MgBe2P2 (P-3m1): theory against experiment

Lattice constant c
- calculated, DFT (r2SCAN): 6.197 Å
- calculated, DFT-PBEsol: 6.174 Å
- calculated, hybrid DFT (HSE06): 6.198 Å
- calculated, DFT (LDA): 6.129 Å
- experiment: 6.222 Å (Guinier X-ray powder diffraction)

Lattice constant a
- calculated, DFT-PBEsol: 3.625 Å
- calculated, hybrid DFT (HSE06): 3.634 Å
- calculated, DFT (r2SCAN): 3.644 Å
- calculated, DFT (LDA): 3.601 Å
- experiment: 3.65 Å (Guinier X-ray powder diffraction)